DFT results

Within vdW-DF2, B6O (R-3m) is found to have a unit-cell parameter a of 5.424 Å and a c-axis length of 12.352 Å. In the lab, B6O (R-3m) shows a = 5.386, c = 12.319 Å (diffraction).
gamma-InSe was studied in HSEsol, where its calculated smallest valence-to-conduction band separation at the same k-point equals 1.19 eV. In the lab, it shows a smallest direct gap of 1.35 eV (rhombohedral).
orthorhombic K3S4Sb was studied in vdW-DF2, where its average volume per atom equals 31 Å3/atom. In the lab, K3S4Sb (Cmc21) shows a volume of 29.12 Å³/atom (diffraction).
AgI (F-43m) was studied in r²SCAN0, where its calculated electronic band gap equals 3.5 eV. When it is measured, the band gap is 2.8 eV (zincblende).
Within r²SCANh, Co3O4 (Fd-3m) is found to have a C33 of 318 GPa, a C44 of 118 GPa and a C66 of 118 GPa.
Within BEEF-vdW, CGeV2 MAX phase is found to have an average volume per atom of 12 Å3/atom.
wurtz-stannite AgCd2GaS4 was studied in optB86b-vdW, where its unit-cell parameter a equals 8.157 Å, its unit-cell edge length b equals 6.925 Å and its c-axis length equals 6.639 Å. In the lab, it shows a = 8.139, b = 6.939, c = 6.601 Å (293 K, diffraction, on the paper's own axes).
C40 Si2Ta was studied in hybrid DFT (HSE06), where its heat of formation equals -0.5 eV/atom. When it is measured, the formation enthalpy is -119.3 kJ/mol (hexagonal).
Within r²SCAN+D3, MgAl2O4 spinel (Fd-3m) is found to have a unit-cell parameter a of 8.059 Å. Experimentally, it has a = 8.083 Å (spinel, inversion 0.07).
Ge3V5 (#140) was studied in vdW-DF2, where its heat of formation equals -0.1 eV/atom. When Ge3V5 (I4/mcm) is measured, the formation enthalpy is -331.8 kJ/mol (tetragonal, 298 K).
Within revTPSS, HgIn2Te4 (I-42m) is found to have a heat of formation of -0.3 eV/atom.
brannerite-type MgO6V2 (#12) was studied in revPBE (remark: it relaxed far from the starting structure), where its average volume per atom equals 18 Å3/atom. Experiment gives it a volume of 11.28 Å³/atom (diffraction).
Within PBE+D3, tetragonal spinel LiNbO4Zn (#95) is found to have an average volume per atom of 11 Å3/atom. When LiNbO4Zn (P4322) is measured, the volume is 11.09 Å³/atom (diffraction).
fluorite-type CoSi2 (Fm-3m) was studied in BLYP, where its longitudinal velocity of sound equals 6.87 km/s, its transverse sound velocity equals 3.46 km/s and its TD equals 482 K. In experiments on it, the Debye temperature is 520 K (calorimetric, low-temperature specific heat).
Within r²SCANh, orthorhombic PdSe2 (Pbca) (on the r2SCAN structure) is found to have a calculated electronic band gap of 0.9 eV. When PdSe2 (Pbca) is measured, the band gap is 0.4 eV (thermal gap).
ZnAl2O4 spinel (Fd-3m) (on the r2SCAN structure) was studied in G0W0 and the Bethe-Salpeter equation, for the lowest exciton, which may be dark or indirect, where its calculated optical band gap equals 6.77 eV.